First-principles data

## LiSi$_{2}$BO$_{6}$ (C2)
r²SCAN results
formation energy: -2.8 eV per atom

## EuNiIn$_{2}$ (112) surface (Cmcm)
RPBE results
adsorption energy of N by RPBE: 0.47 eV

## Pt$_{4}$Ge$_{3}$P (Pm)
a learned potential, on a structure that the potential relaxed and DFT didn't results
volume by a learned potential, on a structure that it relaxed and DFT didn't: 15.83 Å³ per atom
formation energy by a learned potential, on a structure that it relaxed and DFT didn't: -0.391 eV per atom
energy above rivals by a learned potential, on a structure that it relaxed and DFT didn't: 120 meV per atom

## H in Cu at +1.5 GPa (c_Sc = 1000 ppm, T = 136 °C)
VASP (PBEsol) results
remark: positive pressure is hydrostatic tension
migration barrier: 0.399 eV
trap's binding energy: 0.0586 eV
log10 of the apparent D in m²/s: -11.26

## Cs$_{3}$YAs$_{2}$ (110) surface (Ibam)
r2SCAN+rVV10 results
surface energy: 0.3 J/m²

## TaC on 2.5 nm HfO2 and 0.5 nm SiO2, oxygen plane with 3 N, contact plane with 4 Ru
PBE results
work of separation: 4.57 J/m²

## Mg2Al2O5 (P-3m1)
DD-r2SCANH results
excess of the least direct gap over the band gap by DD-r2SCANH: 0.00 eV

## PbP$_{2}$O$_{7}$ (P2$_{1}$)
r2SCAN+rVV10 results
volume: 14 Å³ per atom

## zinc blende GeSi
r2SCAN+rVV10 results
theoretical least direct gap: 2.22 eV

## Rb$_{2}$Pd$_{2}$Pt (P$\bar{3}$m1)
r²SCAN results
formation energy: -0.1 eV per atom

## orthorhombic barium hydride
r²SCAN results
formation energy: -0.6 eV per atom
lab value: formation enthalpy -178.7 kJ/mol (298 K, standard enthalpy quoted from the National Bureau of Standards tables)

## TiRu (B$_{2}$) with Ru richness of 1
Quantum ESPRESSO (PBE, unrelaxed) results
share of {100} facets: 11.6 %
share of the leading facets: 82.2 %
mean work function: 4.53 eV